Calculations on GeTiO₄ [F4̄3m] ((001)-plane biaxial strain: -4.5%) with B3LYP yield a theoretical band gap of 6.17 eV.

Calculations on TaSi₂ [I4/mmm] with PBE (remark: without LO-TO splitting) yield a top zone-centre optical mode of 338 1/cm.

With B3PW91, we obtain for TiSnO4 [Cmmm] a theoretical E_g (direct) of 3.502 eV.

Calculations on Al₄Ga₄NP₇ [Cm] with PBE yield a theoretical E_g (direct) of 0.284 eV.

Calculations on Sn₃Si₂GeO₁₂ [P2] (at 10 GPa) with PBE yield a cell parameter a of 5.769 Å, a cell length b of 4.876 Å, a crystal density of 5.219 g/cm^3, a nearest-neighbor distance averaged over all atoms of 1.746 Å, a distance from germanium to the closest atom in its first coordination shell of 1.769 Å and a longest Ge–X distance (X = first-shell neighbor) of 1.786 Å.

Calculations on CuAu-ordered GaSb₀.₅As₀.₅ [P4̄m2] ((001)-plane biaxial strain: +1%) with PBE yield a lowest optical phonon frequency at Γ (imaginary shown as negative) of 62.36 1/cm.

Calculations on ordered Mo₀.₅W₀.₅ [Pm3̄m] (at the lattice parameters of NbW) with PBE yield a Hill-averaged Poisson ratio of 0.282, a polycrystalline longitudinal sound velocity of 5.152 km s⁻¹, a transverse wave speed c_T in a polycrystalline solid of 2.840 km s⁻¹ and a θ_D from the mean sound velocity of 366.5 K.

With MACE-MPA-0 (machine-learned potential), we obtain for Fe2Pt3Co3 [P4mm] (remark: without LO-TO splitting) a top zone-centre optical mode of 224 1/cm.

With r2SCAN, we obtain for IrPd₅GeSi₂ [Amm2] ((010)-plane biaxial strain: -3%) a DOS near E_F (about ±0.2 eV) of 0.329 states/eV per atom, an energy difference ΔE with respect to the unstrained lattice of 7.946 meV per atom and an average in-plane normal stress (+ tensile, − compressive) of -2.865 GPa.

With PBE+D3(BJ), we obtain for WMoS4 [R3m] (+0.75% biaxial strain in the (0001) plane) an average volume per atom of 17.5 A^3/atom.

Calculations on NbTi₂ZrSi₈ [Amm2] with PET-OMAD-S (machine-learned potential) yield an average volume per atom of 14.7 A^3/atom.

With LDA, we obtain for NiAs-type TiSe a lowest optical phonon frequency at Γ (imaginary shown as negative) of 179.5 1/cm.

Calculations on WTa [Cmmm] ((001)-plane biaxial strain: +2.4%) with rev-vdW-DF2 yield a lowest optical phonon frequency at Γ (imaginary shown as negative) of 143.0 1/cm.

Calculations on Bi₃SbSeTe₅ [Pm] (-1.6% [100] uniaxial strain) with PBE+D3(BJ) yield a theoretical E_g (direct) of 0.254 eV.

Calculations on L12 PtFe₃ [Pm3̄m] with PBEsol yield an average volume per atom of 12.4 A^3/atom. In experiments on it, the volume is 14.49 Å³/atom (diffraction).

With rev-vdW-DF2, we obtain for WNbS₂Te₂ [P3m1] (remark: doubtful: it includes the strain energy of another functional's geometry) a ΔE_f of -0.58 eV/atom.

Calculations on ordered Mg₀.₅Cd₀.₂₅Zn₀.₂₅O [P4/mmm] ((001)-plane biaxial strain: +3%) with LDA yield an average volume per atom of 10.7 A^3/atom.

Calculations on ordered PdNiSi₀.₅Ge₁.₅ [Pm] ((001)-plane biaxial strain: +2.4%) with MACE-MPA-0 (machine-learned potential) yield an average volume per atom of 14.9 A^3/atom.

Calculations on ordered Hf₀.₄Zr₀.₆O₂ [R3̄m] ((112̄0) plane strained biaxially by +3%, remaining dimensions unchanged) with WC yield a theoretical band gap of 3.00 eV.

Calculations on a sheet of MoWTaS₆ with PBEsol (remark: without LO-TO splitting) yield a top zone-centre optical mode of 424 1/cm.

Calculations on WPdGe [P-62m] (on the lattice of TiPdGe) with PBE yield a theoretical band gap of 0.00 eV.

With PET-OMat-S (machine-learned potential), we obtain for TeMoO6 [Pmm2] a lowest optical phonon frequency at Γ (imaginary shown as negative) of -275.6 1/cm.

With PBEsol, we obtain for a sheet of NiO₈F₂ a net magnetization of 0.18 μB/atom.

Calculations on Tl₂ScP₂As [P6̄m2] with PBE+D3(BJ) yield a ΔE_f of 0.02 eV/atom.

Calculations on cubic double perovskite WMgSr₂O₆ ((001)-plane biaxial strain: +3.6%) with r2SCAN yield an average volume per atom of 13.1 A^3/atom.

Calculations on LuNbO4 [P21] with r2SCAN (remark: doubtful: it includes the strain energy of another functional's geometry) yield a ΔE_f of -3.48 eV/atom.

With SevenNet-0 (machine-learned potential), we obtain for AlMgLiF₆ [P3̄1c] a G_VRH of 48.77 GPa, a Young's modulus (Voigt–Reuss–Hill average) of 121.5 GPa, an elastic modulus C11 of 140.0 GPa, an elastic modulus C12 of 48.84 GPa, an elastic modulus C13 of 52.32 GPa and an elastic modulus C33 of 130.0 GPa.

Calculations on ordered ZnS₀.₅Se₀.₅ [P4̄m2] with vdW-DF2 (remark: without LO-TO splitting) yield a top zone-centre optical mode of 266 1/cm.

With r2SCAN+rVV10, we obtain for Al₂LuLaO₆ [I4̄2m] (-1% [110] uniaxial strain) a CBM effective mass of 0.70 m_e.

With GFN1-xTB (tight binding), we obtain for ordered GaP₀.₂₅As₀.₅Sb₀.₂₅ [Pmm2] a lowest optical phonon frequency at Γ (imaginary shown as negative) of 38.54 1/cm.

Calculations on In₃PAs₂ [Pmm2] ((001)-plane biaxial strain: -2%) with r2SCAN yield a longest P–X distance (X = first-shell neighbor) of 2.563 Å and a (001) out-of-plane strain of 2.148 %.

With PBEsol, we obtain for L10 PtCo (nonmagnetic calculation) a cell parameter a of 2.647 Å, a lattice parameter c of 3.579 Å, a crystal density of 16.83 g/cm^3 and a nearest-neighbor distance averaged over all atoms of 2.589 Å. In experiments on PtCo (P4/mmm), a = 2.691, c = 3.684 Å (diffraction). In experiments on PtCo (phase not stated), the density is 15.7 g/cm³ (X-ray density).